Calculated properties

- Mg2Ta2O7 (space group C2/m): mBJ strong-absorption edge at α = 10 × 10⁴ cm⁻¹ 5.819 eV, R at 589 nm 7.859 %, refractive index at a wavelength of 589 nm 1.779, extinction coefficient κ (λ = 589 nm) 0.000, refractive index at a wavelength of 193 nm 2.195, extinction coefficient κ (λ = 193 nm) 0.516
- Y2C3N6 (space group R-3c), (0001) in-plane biaxial strain of +2.4%: HSE06 hybrid DFT cell volume per atom 16.8 Å^3/atom
- YLuSi2 (space group Amm2): HSE06 hybrid DFT K_0 97 GPa
- hexagonal niobium disilicide, (10-10) in-plane biaxial strain of +3%: r2SCAN meta-GGA density of states N(E) averaged over approximately E_F ± 0.2 eV 0.386 states/eV per atom, total energy per atom referenced to zero strain 35.63 meV atom⁻¹, average in-plane stress (σ_xx + σ_yy)/2 (tensile > 0) 12.42 GPa
- NaLi2CrO4 (space group I-42m): MACE-MPA-0 (machine-learned potential) K_0 50 GPa
- RbCO (space group I4/mmm): DFT-LDA (remark: doubtful) reciprocal of the direction-averaged inverse hole effective mass 2.223 m_0
- CuAgAl2S3Te (space group Cm): HSE06 hybrid DFT unit-cell edge length a 7.584 Å, lattice parameter b 7.895 Å, c-axis length 6.912 Å, mass density 4.267 g cm⁻³, nearest-neighbor distance averaged over all atoms 2.360 Å, interaxial angle β in the conventional cell 122.4 °
- WPd3 (space group P4/mmm): HSE06 hybrid DFT density of states N(E) averaged over approximately E_F ± 0.2 eV 0.521 states/eV per atom, Fermi velocity averaged over the Fermi surface 6.710 10⁵ m/s
- BaGe2As2 (space group P42mc), +3% [001]/[100] shear strain: HSE06 hybrid DFT nearest-neighbor distance averaged over all atoms 2.618 Å, minimum distance from Ge to its nearest neighbors 2.417 Å, longest Ge–neighbour distance in the first coordination sphere 2.590 Å
- ordered Mn2CoSn0.5Si0.5 (space group P-4m2): PET-OMat-S (machine-learned potential) K_0 194 GPa
- BaLuAgS3 (space group Cmcm), biaxially strained by +1% in the (001) plane, cell otherwise fixed: DFT (PBEsol) reciprocal of the direction-averaged inverse hole effective mass 0.520 m_0
- CeSi2 (cerium disilicide) (space group I41/amd): DFT (PBEsol) mass density 5.662 g cm⁻³, nearest-neighbor distance averaged over all atoms 2.590 Å, unit-cell edge length a 4.047 Å, c-axis length 14.06 Å, ⟨d_NN⟩ (Ce site, 12-fold coordination) 3.094 Å [experimental value: density 5.4 g/cm³ (X-ray), a = 4.156, c = 13.84 Å (diffraction)]
- ordered Cs0.25Rb0.25K0.5CaAs (space group I4mm): SCAN0 calculated bandgap energy 2.80 eV
- Ni4B (space group R-3m): WC calculated bandgap energy 0.00 eV
- Ni7Sn (space group P-6m2): HSE06 hybrid DFT density of states N(E) averaged over approximately E_F ± 0.2 eV 0.292 states/eV per atom, spin polarisation near the Fermi level -15.13 %, maximum site-projected spin moment 0.965 μB
- ZnGa2S4 (zinc thiogallate) (space group P-3m1): r2SCAN+D3(BJ) m_e* 0.25 m_0
- BaAg2As2 (space group I4/mmm): optB88-vdW density of states N(E) averaged over approximately E_F ± 0.2 eV 0.398 states/eV per atom
- SrO2 (strontium peroxide) (space group Pnma), (010) in-plane biaxial strain of +0.5%: DD-r2SCANH calculated minimum vertical band gap 6.735 eV
- Sr2Mg2ZnIn3Si4 (space group Cm): r2SCAN meta-GGA mass density 4.529 g cm⁻³, nearest-neighbor distance averaged over all atoms 2.794 Å, unit-cell edge length a 16.40 Å, lattice parameter b 4.775 Å, c-axis length 7.945 Å, interaxial angle β in the conventional cell 118.4 °
- Ba5Hg (space group C2/m): SOGGA density of states N(E) averaged over approximately E_F ± 0.2 eV 1.206 states/eV per atom
- FeIr8 (space group I4/mmm): DFT-LDA calculated bandgap energy 0.00 eV
- C10F8 (space group P21/c): r2SCAN+D3(BJ) lattice parameter b 6.087 Å, mass density 2.085 g cm⁻³, nearest-neighbor distance averaged over all atoms 1.339 Å, interaxial angle β in the conventional cell 116.6 °, minimum distance from F to its nearest neighbors 1.325 Å, longest F–neighbour distance in the first coordination sphere 1.336 Å
- Au2Al2C3 (space group R3m): PET-OMat-S (machine-learned potential) (remark: without LO-TO splitting) highest Γ-point phonon frequency 646 1/cm
- Sc5In2N7 (space group C2/m), C2/m ordering, 33% unlike pairs: DFT (PBEsol) E_form -1.42 eV atom⁻¹
- ordered Hg0.4Cd0.6O (space group R3m): r2SCAN meta-GGA cell volume per atom 17.1 Å^3/atom
- CrCo7 (space group P4/mmm), -1.5% biaxial strain in the (001) plane: r2SCAN meta-GGA density of states N(E) averaged over approximately E_F ± 0.2 eV 0.891 states/eV per atom, spin polarisation near the Fermi level 3.57 %, maximum site-projected spin moment 2.486 μB
- Mo3Rh (space group Pm-3n): DFT (PBEsol) Poisson's ratio ν_H in the Hill approximation 0.336, isotropic aggregate V_P 6.278 km s⁻¹, aggregate shear-wave velocity V_S 3.124 km s⁻¹, Debye temperature derived from elastic moduli 423.4 K
- C4H4Cl2HgN2 (space group C2/c): MACE-MPA-0+D3(BJ) (machine-learned potential) E_form -0.19 eV atom⁻¹
- BaNiO2 (space group Cmcm), (100) in-plane biaxial strain of +0.8%: r2SCAN meta-GGA (remark: doubtful) m_e* 1.51 m_0
- Na2UF8 (space group I4/mmm), (001) in-plane biaxial strain of +3.6%: r2SCAN+D3(BJ)+SOC cell volume per atom 14.8 Å^3/atom
- PbZn3SSe3 (space group P3m1): DFT-LDA calculated bandgap energy 0.74 eV
- ordered Cd0.2Zn0.8S0.4Se0.6 (space group R3m), (0001) in-plane biaxial strain of +2.4%: PET-OMat-S (machine-learned potential) total energy per atom referenced to zero strain 9.147 meV atom⁻¹, average in-plane stress (σ_xx + σ_yy)/2 (tensile > 0) 2.530 GPa